First-principles data

According to r2SCAN, Li7TlSn in Imma has a volume of 18.4 Å³/atom. At the r2SCAN level, tetragonal YMnAl in P4_122, no. 91 shows a largest atomic moment of 3.76 μB, a magnetisation of 0.00 T, a size of the spin polarisation at Fermi level of 0.0 % and a lead of parallel spins over the best other order of -155.3 meV per magnetic atom. According to r²SCAN linear response, Monte Carlo, distorted infinite-layer CaFeO2 has a Néel temperature by linear response of 462 K. Measurements on it find a Néel temperature of 420 K. At the r²SCAN+U level, hexagonal InVF3 in P6_3mc, no. 186 shows a theoretical band gap of 2.36 eV. At the r²SCAN+rVV10 level, orthorhombic FrCu2VS4 in Ama2, no. 40 shows a density of 4.59 g/cm³. At the r2SCAN level, rhombohedral Cs3Au3Sb2 in R-3m, no. 166 (species: O2, start: crystal) shows an energy given off on taking up O2 of 4.98 eV per molecule and a mass that the first step takes up as O2 of 1.9 %. According to r²SCAN+rVV10, rhombohedral Ca7N in R-3m, no. 166 has a density of 1.78 g/cm³ and a cohesive energy of 2.85 eV/atom. At the r²SCAN+rVV10 level, rhombohedral Pb4Y3F17 in R-3, no. 148 shows a density of 7.16 g/cm³, an energy above competing phases of -22 meV/atom and a cohesive energy of 5.28 eV/atom. At the r2SCAN level, orthorhombic gallium tantalate in P2_12_12, no. 18 shows a density of 8.11 g/cm³, an energy above competing phases of 49 meV/atom and a cohesive energy of 6.33 eV/atom. At the r2SCAN level, rhombohedral MgBe4CN2 in R-3m, no. 166 shows a density of 2.86 g/cm³, an energy above competing phases of 13 meV/atom and a cohesive energy of 5.12 eV/atom. According to HSE06, trigonal CsLuO2 in P-3m1, no. 164 has a volume of 17.9 Å³/atom. At the PBEsol's bands and phonons, by Fröhlich's formula level, cubic perovskite thallium magnesium fluoride shows a Fröhlich coupling α of the more strongly coupled carrier of 8.4. According to PBE, triclinic Fe3Al2Si3 in P-1, no. 2 has a theoretical least direct gap of 0.23 eV. In the lab, Fe3Al2Si3 (P-1) shows a band gap of 0.18 eV (polycrystal, Arrhenius plot of resistivity). At the r2SCAN level, hexagonal NiMoN2 in P6_3/mmc, no. 194 shows a density of 8.06 g/cm³ and a cohesive energy of 5.24 eV/atom. At the r²SCAN+rVV10 level, Ru2Se3S in P21 shows a formation energy of -0.57 eV/atom. According to r2SCAN, monoclinic YAu9 in C2/m, no. 12 has a volume of 18.4 Å³/atom. At the r2SCAN level, orthorhombic TiRuO4 in Cmmm, no. 65 shows a volume of 10.6 Å³/atom. At the r2SCAN level, Nb2NH in P3m1 shows a formation energy of -0.70 eV/atom. At the r²SCAN+U+rVV10 level, rhombohedral Ac2NiReO6 in R-3, no. 148 shows a magnetic moment of 0.00 μB/atom. According to PBE, hexagonal NdSeCl in P-62m, no. 189 has a volume of 24.4 Å³/atom. At the r²SCAN+rVV10 level, CuHgSeI in Pc shows a formation energy of -0.17 eV/atom. According to r2SCAN, BiCrO3 in R3c has a magnetic moment of 0.00 μB/atom. When BiCrO3 (C2/c) is measured, the saturation moment per atom is 0.01 μB (in a saturating field, approximate weak net moment of antiferromagnet, below 120 K). At the PBEsol level, cubic HfAuIn in F-43m, no. 216 shows a density of 12.48 g/cm³. According to r²SCAN+U, triclinic Li2Mn(SO4)F2 in P-1, no. 2 (element: Li) has a mean binding energy of the Li of 4.96 eV per atom, a mean voltage for removing all the Li of 4.96 V, a swelling with the Li, against the emptied crystal of 16.2 %, an energy above rivals with all the Li removed of 141 meV per atom and a specific energy as a cathode for Li of 1310 Wh/kg. According to r2SCAN, Mn4O(CN2)3 in C2 has a formation energy of -0.51 eV/atom. According to HSEsol, tetragonal silver indium telluride in I-42d, no. 122 has a magnetic moment of 0.00 μB/atom. According to r2SCAN, tetragonal ZrTi4N4 in I4/m, no. 87 has a formation energy of -1.77 eV/atom. At the PBE level, orthorhombic Ag2Mg3S4 in I222, no. 23 shows a density of 3.25 g/cm³, an energy above competing phases of 62 meV/atom and a cohesive energy of 3.34 eV/atom. At the r2SCAN level, hexagonal Cs4Na12Ba in P-6m2, no. 187 shows a largest atomic moment of 0.24 μB, a magnetisation of 0.02 T and a size of the spin polarisation at Fermi level of 0.0 %. According to r²SCAN+rVV10, tetragonal AcZn2Ge2 in I4/mmm, no. 139 has a volume of 20.8 Å³/atom. At the r²SCAN+rVV10 level, tetragonal EuPd2Bi2 in P4/nmm, no. 129 shows a largest atomic moment of 6.89 μB, a magnetisation of 0.00 T, a size of the spin polarisation at Fermi level of 0.0 % and a lead of parallel spins over the best other order of -8 meV per magnetic atom. According to r²SCAN+rVV10, BaVN2I in C2221 has a formation energy of -1.37 eV/atom.